Simulation summary

crystal, symmetry, system, method, remark, result, measured
Ba2AgSbO6, I4/m, -, HSE, -, volume per atom 14.5 Å^3/atom, -
Ag₄Al, #166, -, GGA-PBEsol, -, volume per atom 16.4 Å^3/atom, -
OsO₂F₄, #169, -, HSE06+D3(BJ), -, effective mass of electrons 4.53 m₀, -
RuTi₃Al₄, #123, lattice fixed to that of RuCu₃Al₄, r²SCAN, -, calculated electronic band gap 0.00 eV, -
SeOH₂, #29, P = 3 GPa, r2SCAN+D3(BJ), -, volume per atom 10.6 Å^3/atom, -
L12 PtNi₃, #221, FM, GGA-PBEsol, -, total magnetic moment per atom 0.62 μB/atom, "PtNi3 (Cu3Au type (L1_2), ordered, Pm-3m): saturation moment per atom = 0.38 μB (annealed, ordered; extrapolated to 0 K)"
In₂GaAs₃, #115, -, HSE, -, calculated electronic band gap 0.50 eV, -
ZrTi3Pt4In2Sb2, C2, -, PET-OMat-S (machine-learned potential), -, frequency of the lowest Γ-point optical mode (negative values denote imaginary frequencies) 76.42 cm⁻¹, -
La₃Cd₄, #71, -, SOGGA, doubtful, density of states within about 0.2 eV of the Fermi energy 1.013 states/eV per atom, -
SrBi2O6, P-31m, -, G0W0+BSE, -, exciton binding energy (lowest direct state) 0.619 eV; spectral position of the lowest-energy bright exciton 2.660 eV; strong-absorption edge at α = 10 × 10⁴ cm⁻¹ 2.566 eV, -
NaSrSnNbO₆, #216, -, GGA-PBEsol, -, E_f -2.46 eV atom⁻¹, -
Ag₂CdGeS₄, #121, -, GGA-PBEsol, -, shear modulus (VRH average) 17.60 GPa; Hill-averaged Young's modulus 48.55 GPa; single-crystal elastic constant C11 80.37 GPa; single-crystal elastic constant C12 60.15 GPa; single-crystal elastic constant C13 59.50 GPa, -
Rb₂K₂AuBr₂Cl, #10, -, LDA, -, calculated electronic band gap 3.15 eV, -
Rh₃Co, #221, -, SevenNet-l3i5 (machine-learned potential), -, volume per atom 13.4 Å^3/atom, -
PdSe₂, #205, P = 4 GPa, r²SCAN, -, density of states within about 0.4 eV of the Fermi energy 0.532 states/eV per atom, -
Sr₄IrAg₃, #166, -, r2SCAN-L, -, density of states within about 0.2 eV of the Fermi energy 0.539 states/eV per atom, -
ordered BiSb₂O₄Br₀.₅Cl₀.₅, #139, lattice fixed to that of In₂Sb₄O₈BrCl, evGW@r2SCAN, -, calculated electronic band gap 1.82 eV, -
Ti6SnBi2, P-62m, -, GGA-PBEsol, -, frequency of the lowest Γ-point optical mode (negative values denote imaginary frequencies) 56.45 cm⁻¹, -
MnCr, #129, -, BEEF-vdW, -, E_f 0.07 eV atom⁻¹, -
beta-V2O5, P21/m, +1% biaxial strain in the (001) plane, HSE06+D3(BJ), -, calculated min. direct gap 3.138 eV, "unstrained V2O5 (Pmmn): smallest direct gap = 2.3 eV (powder, diffuse reflectance)"
Lu6Bi2O, Fm-3m, -, TM, -, density of states within about 0.2 eV of the Fermi energy 1.131 states/eV per atom, -
HgZn3S4, P3m1, +1% biaxial strain in the (0001) plane, HSE, -, calculated min. direct gap 1.904 eV; directionally averaged hole effective mass (harmonic mean) 0.521 m₀, -
CsLuCdS₃, #63, -, MACE-MPA-0 (machine-learned potential), -, frequency of the lowest Γ-point optical mode (negative values denote imaginary frequencies) 32.49 cm⁻¹, -
MgLa₂SiO₆, #148, (0001) plane strained biaxially by -3.6%, LDA, -, calculated min. direct gap 3.642 eV, -